hexagonal Ta<sub>4</sub>CN<sub>3</sub> in P6<sub>3</sub>/mmc, (10-12) facet | PBEsol | work function φ: 4.29 eV
monoclinic CaIrO<sub>3</sub> in P2<sub>1</sub>/c | r2SCAN | V/N: 11.9 Å³ per atom [measured: CaIrO3 (Cmcm): volume = 11.34 Å³/atom (diffraction)]
trigonal Ta<sub>2</sub>V<sub>4</sub>O<sub>9</sub> in P-3c1 | r2SCAN | V/N: 11.0 Å³ per atom
MgGa2GeO6 in R3 | PBE0 | net magnetic moment μ: 0.00 μ_B/atom
MgW6O12 in R-3, (11-20) surface | PET-MAD, on structures that it relaxed and DFT didn't (remark: on (11−20), with the saddle 0.36 eV below the gas) | energy barrier for dissociating gaseous H<sub>2</sub> on the surface from a machine learning force field (MLFF), with structures optimised by the same model: 0.00 eV
tetragonal La<sub>4</sub>SnSb<sub>2</sub> in I-42d | r2SCAN (remark: the magnetic order is undecided) | largest site-resolved magnetic moment: 0.16 μ_B | saturation magnetic polarisation J<sub>s</sub>: 0.08 T | abs(P(E<sub>F</sub>)): 15 % | lowest energy among non-FM spin configurations, referenced to FM: 1 meV per magnetic atom
Ba2SnTe3 in P21/c | HSE06 | theoretical band gap E<sub>g</sub>: 1.98 eV
hexagonal Sc<sub>2</sub>B<sub>3</sub>C in P6/mmm, (20-21) facet | PBEsol | surface energy γ: 2.59 J m-2